Cd3HgSe4 [Pmn21]; PET-MAD-S 1.6 (machine-learned potential); V/N 29.1 Å³ per atom
Sn2SiGeO6 [C2/m]; MACE-MPA-0+D3(BJ) (machine-learned potential); V/N 12.8 Å³ per atom
hexagonal Hf6GaBi2 [#189]; MS1; V/N 21.6 Å³ per atom
Y2Sb [I4/mmm]; r2SCAN; V/N 28.0 Å³ per atom
monoclinic In3Se2S2 [#12]; r2SCAN+rVV10; V/N 23.5 Å³ per atom
tetragonal Ni2Cu2Al3 [#107]; r2SCAN; V/N 12.1 Å³ per atom
Ni6In2Sn3Sb [Pmm2]; PBEsol; V/N 16.8 Å³ per atom
tetragonal BaMn2Ge2 [#139]; SevenNet-0 (machine-learned potential) (remark: doubtful: it relaxed to a cell whose proportions differ from the given one's by over 8%); V/N 22.1 Å³ per atom
delafossite CuAlO2 [#166]; HSE06; V/N 10.0 Å³ per atom; vs observed: volume 10.04 Å³/atom (diffraction)
monoclinic Ti3MoCo2SiGe2 [#6]; BEEF-vdW; V/N 14.3 Å³ per atom
orthorhombic Co2MgSi [#71]; r2SCAN; V/N 11.2 Å³ per atom
rhombohedral Ba3Si2GeO9 [#166]; SevenNet-0 (machine-learned potential); V/N 12.6 Å³ per atom